C4H4N2 (Pna21): theory against experiment

Volume: expt.: 10.42 Å³/atom (220 K, diffraction) | calculated: r2SCAN+rVV10 9.52 Å³/atom